CuSnBi (F-43m, cubic) was studied in OFR2, where its mean atomic volume equals 23.7 Å³/atom.

Within DFT-PBEsol, RbScZnBr6 (P312, trigonal) is found to have a mean atomic volume of 33.7 Å³/atom.

Within r2SCAN-L, CaPtGeSi2 (Fmm2) is found to have a mean atomic volume of 18.6 Å³/atom.

CsNdO2 (R-3m, rhombohedral) was studied in SevenNet-0+D3(BJ) (machine-learned potential), where its mean atomic volume equals 20.1 Å³/atom. In experiments on CsNdO2 (P63/mmc), the volume is 20.03 Å³/atom (diffraction).

Within PET-OMat-S (machine-learned potential), W2Rh3Zn (P4/mmm, tetragonal) is found to have a mean atomic volume of 14.6 Å³/atom.

Within rSCAN, MgPb2SSe2 (Cmc21, orthorhombic) is found to have a mean atomic volume of 27.3 Å³/atom.

Within r2SCAN+D3(BJ), NbW (Cmmm, orthorhombic) is found to have a mean atomic volume of 16.5 Å³/atom.

GaB4As4Sb (I-4, tetragonal) was studied in DFT-PBEsol, where its mean atomic volume equals 15.9 Å³/atom.

TiTa2Mo6 (P-31m, trigonal) was studied in DFT (LDA), where its mean atomic volume equals 15.4 Å³/atom.

Mg2Rh3In (Cmmm, orthorhombic) (uniaxial [100] strain of -2.25%) was studied in DFT (LDA), where its mean atomic volume equals 14.8 Å³/atom.

Sb2O5 (Fdd2, orthorhombic) (ε_biax = -1% in the (001) plane) was studied in DFT-PBEsol, where its mean atomic volume equals 14.4 Å³/atom. When unstrained Sb2O5 (C2/c) is measured, the volume is 11.37 Å³/atom (diffraction).

Within DFT-r2SCAN, Li2AgZn (P4/mmm, tetragonal) (at p = 6 GPa) is found to have a mean atomic volume of 13.4 Å³/atom.

ZnTe (F-43m, cubic) (uniaxial [111] strain of +1%) was studied in DFT-r2SCAN, where its mean atomic volume equals 28.7 Å³/atom. Experimentally, unstrained ZnTe (F-43m) has a volume of 28.22 Å³/atom (diffraction).

AgCuAl2Te4 (I-4, tetragonal) was studied in DFT-r2SCAN, where its mean atomic volume equals 29.0 Å³/atom.

rhombohedral Se (R-3) was studied in vdW-DF3-opt2, where its mean atomic volume equals 26.0 Å³/atom. Experiment gives it a volume of 27.51 Å³/atom (diffraction).

Within DFT (LDA), HfSn3S3Se5 (P3m1, trigonal) is found to have a mean atomic volume of 23.4 Å³/atom.

CsNaCdO2 (C2/m, monoclinic) was studied in DFT-PBEsol, where its mean atomic volume equals 19.2 Å³/atom.

Within DFT-r2SCAN, Al4NP3 (R3m, rhombohedral) is found to have a mean atomic volume of 17.8 Å³/atom.

Within MACE-MPA-0 (machine-learned potential), Ti2FeIr2PtAl2 (P-4m2, tetragonal) is found to have a mean atomic volume of 14.2 Å³/atom.

Zn2GeTe4 (I-42m, tetragonal) (uniaxial [100] strain of +0.75%) was studied in DFT-PBEsol, where its mean atomic volume equals 29.8 Å³/atom.

Within SevenNet-l3i5 (machine-learned potential), Nb4TaW (P2/m, monoclinic) is found to have a mean atomic volume of 18.1 Å³/atom.

Within DFT-r2SCAN, Sr4Sb2O (I4mm) (+1% uniaxial strain along [001]) is found to have a mean atomic volume of 30.9 Å³/atom.

Nb2C (P-3m1, trigonal) was studied in PET-MAD-S 1.6 (machine-learned potential), where its mean atomic volume equals 14.2 Å³/atom.

Within DFT-PBEsol, pyrite-type SiO2 (at p = 3 GPa) is found to have a mean atomic volume of 7.3 Å³/atom. Experiment gives SiO2 (P3221) at ambient pressure a volume of 12.56 Å³/atom (diffraction).